Simulation summary

Calculations on hcp scandium with r²SCAN0 yield an elastic constant C33 of 151 GPa, an elastic constant C44 of 42.7 GPa and an elastic constant C66 of 40.7 GPa. When Sc (P63/mmc) is measured, the C33 is 106.9 GPa (α, hcp, 300 K), the C44 is 27.5 GPa (single crystal, 300 K) and the C66 is 26.8 GPa (hcp, single crystal, 298 K).
With vdW-DF3-opt2, we obtain for rock-salt ytterbium(II) telluride an elastic constant C33 of 118 GPa, an elastic constant C44 of 19.7 GPa and an elastic constant C66 of 19.7 GPa.